{"formula": "GeInTe3", "sg": "P-31m, No. 162", "xc": "rVV10", "heat of formation [eV per atom]": -0.2}
{"formula": "intermetallic Ni5AgAu2In16", "sg": "I222, No. 23", "xc": "SG4", "calculated bandgap energy [eV]": 0.0}
{"formula": "ZrTaSi", "sg": "I4/mmm", "case": "(001) surface, 21.9 Å film", "xc": "HSE03", "remark": "doubtful: it includes the strain energy of another functional's geometry", "E_surf [J m⁻²]": 1.9}
{"formula": "intermetallic TaFe4Zn", "sg": "F-43m, No. 216", "case": "Zr_Ta, on 1 of 4 sublattice sites", "xc": "PBEsol", "substitution energy [eV]": -0.4}
{"formula": "ordered In0.25Al0.75N", "sg": "R3m, No. 160", "case": "Ga_Al (site 1 of 3), on 1 of 12 sublattice sites", "xc": "HSE06", "calculated largest eigenvalue gap in the neighborhood of the Fermi level [eV]": 2.482, "calculated gap between the highest occupied and lowest unoccupied levels [eV]": 2.482}
{"formula": "Ca3Ag3As2Sb", "sg": "P-62m", "xc": "PET-OMat-S (machine-learned potential)", "C44 [GPa]": 34.32, "Poisson's ratio (Voigt–Reuss–Hill average)": 0.261, "isotropic aggregate VP [km/s]": 4.119, "vt (polycrystal) [km/s]": 2.344, "elastic-constant Debye temperature TD [K]": 272.9}
{"formula": "Rb2NaRhF6", "sg": "Fm-3m", "case": "(110) surface, 12.0 Å film", "xc": "r2SCAN", "electron affinity [eV]": 3.4}
{"formula": "ordered SrTe0.25S0.75", "sg": "Pm-3m, No. 221", "xc": "PBEsol", "isotropic aggregate VP [km/s]": 4.613, "vt (polycrystal) [km/s]": 2.713, "elastic-constant Debye temperature TD [K]": 290.4}
{"formula": "C3N2H4I", "sg": "C2/m, No. 12", "case": "two-dimensional crystal, number of layers: 1", "xc": "LDA", "hole effective mass mh* harmonically averaged over directions [m_e]": 8.890}
{"formula": "tantalum niobium tungsten carbide Ta2NbWC2", "sg": "P3m1, No. 156", "case": "(11-20) face, 4.6 Å slab", "xc": "HSE06", "density of electronic states g(E) within roughly 0.2 eV on either side of the Fermi level [states/eV per atom]": 0.547}
{"formula": "cadmium zinc selenide Cd2ZnSe3", "case": "film, in (110) orientation,, thickness ≈ 8 Å, indexed as {21-30} in the underlying hexagonal cell, S substituted for the outermost Se", "xc": "LDA", "ionisation energy [eV]": 6.1}
{"formula": "O6PbRuTe", "sg": "P312, No. 149", "xc": "HLE16", "magnetic moment per atom [μB per atom]": 0.2}
{"formula": "intermetallic LuAuIn", "sg": "P31m, No. 157", "case": "Cd_Au (next to 3 In and 6 Lu), on 1 of 9 sublattice sites", "xc": "PBEsol", "substitution energy [eV]": 1.3}
{"formula": "HfZr4Ag", "sg": "P4/mmm", "xc": "TM", "density of electronic states g(E) within roughly 0.4 eV on either side of the Fermi level [states/eV per atom]": 1.128}
{"formula": "cobalt gallium selenide Co4GaSe8", "sg": "F-43m, No. 216", "case": "(001) face, 5.0 Å slab", "xc": "r2SCAN", "density of electronic states g(E) within roughly 0.2 eV on either side of the Fermi level [states/eV per atom]": 0.853}
{"formula": "InAl7P2As6", "sg": "Pm", "xc": "DSH", "calculated largest eigenvalue gap in the neighborhood of the Fermi level [eV]": 2.228, "calculated gap between the highest occupied and lowest unoccupied levels [eV]": 2.228}
{"formula": "ordered PbS0.8Se0.2 (001)", "sg": "I4/m, No. 87", "case": "11.9 Å slab", "xc": "HSE12", "electron affinity [eV]": 2.7}
{"formula": "intermetallic TaIr", "sg": "Pmma, No. 51", "case": "Cd_Ir (site 2 of 2), on 1 of 12 sublattice sites", "xc": "r2SCAN", "substitution energy [eV]": 2.4}
{"formula": "Al6As6GaIn3Sb4", "sg": "C2, No. 5", "xc": "r2SCAN", "hole effective mass mh* harmonically averaged over directions [m_e]": 0.173, "energy of mixing ΔE_mix (reference states: Ga2Al3As3Sb2 and In2Al3As3Sb2, both in space group I-4m2) [meV atom⁻¹]": 0.574}
{"formula": "barium strontium copper silicide BaSrCu2Si2", "sg": "P-3m1, No. 164", "case": "(11-20) face, 4.1 Å slab", "xc": "SG4", "remark": "doubtful: it includes the strain energy of another functional's geometry", "E_surf [J m⁻²]": 0.9}
{"formula": "Hf5Bi4", "sg": "I4/m", "case": "(001) surface, 5.7 Å film", "xc": "r2SCAN", "workfunction [eV]": 4.3}
{"formula": "gallium aluminum antimonide GaAl5Sb6", "sg": "Pmm2, No. 25", "case": "Al_Ga^×, 48-site supercell, all Δμ = 0 relative to the elemental phases", "xc": "HSE06", "remark": "doubtful: it includes the strain energy of another functional's geometry", "ΔEf [eV]": -0.1}
{"formula": "strontium hafnium telluride Sr2HfTe4", "sg": "Pbam, No. 55", "case": "(010) face, 13.1 Å slab", "xc": "TASK", "ionisation energy [eV]": 4.6}
{"formula": "SnSiGe2", "sg": "P-3m1", "case": "(10-10) surface, 10.7 Å film, hydrogen-capped", "xc": "SOGGA", "electron affinity [eV]": 4.0}
{"formula": "Ti3Cu2O", "sg": "P4132", "case": "neutral Ti vacancy, 24-atom cell, from the pure elements", "xc": "HSE06", "remark": "doubtful: it includes the strain energy of another functional's geometry", "ΔEf [eV]": 1.3}
{"formula": "rhombohedral perovskite CuLaO3", "case": "Pb_Cu, on 1 of 8 sublattice sites", "xc": "PBEsol", "density of electronic states g(E) within roughly 0.4 eV on either side of the Fermi level [states/eV per atom]": 0.279}
{"formula": "rubidium chloride RbCl2", "sg": "I4/mmm, No. 139", "case": "(100) face, 9.0 Å slab", "xc": "TASK", "ionisation energy [eV]": 6.2}
{"formula": "nickel silicide Ni3Si", "sg": "Pm-3m, No. 221", "case": "Mg_Ni, on 1 of 24 sublattice sites", "xc": "PBEsol", "substitution energy [eV]": 1.0}
{"formula": "intermetallic Ca2Ag (100)", "sg": "I4/mcm, No. 140", "case": "14.8 Å slab", "xc": "LDA", "density of electronic states g(E) within roughly 0.2 eV on either side of the Fermi level [states/eV per atom]": 0.781}
{"formula": "Sc2Te3", "sg": "Fddd", "xc": "r2SCAN", "atomic volume [A^3/atom]": 30, "observed": "volume 29.41 Å³/atom (298 K, diffraction)"}
{"formula": "intermetallic Ta6RhPt5", "sg": "Immm, No. 71", "xc": "HSE06", "remark": "doubtful: it includes the strain energy of another functional's geometry", "heat of formation [eV per atom]": -0.8}
{"formula": "hafnium tantalum niobium carbide HfTa2Nb2C5", "sg": "R-3m, No. 166", "case": "v_Nb^×, 40 atoms per supercell", "xc": "HSE06", "density of electronic states g(E) within roughly 0.4 eV on either side of the Fermi level [states/eV per atom]": 0.219}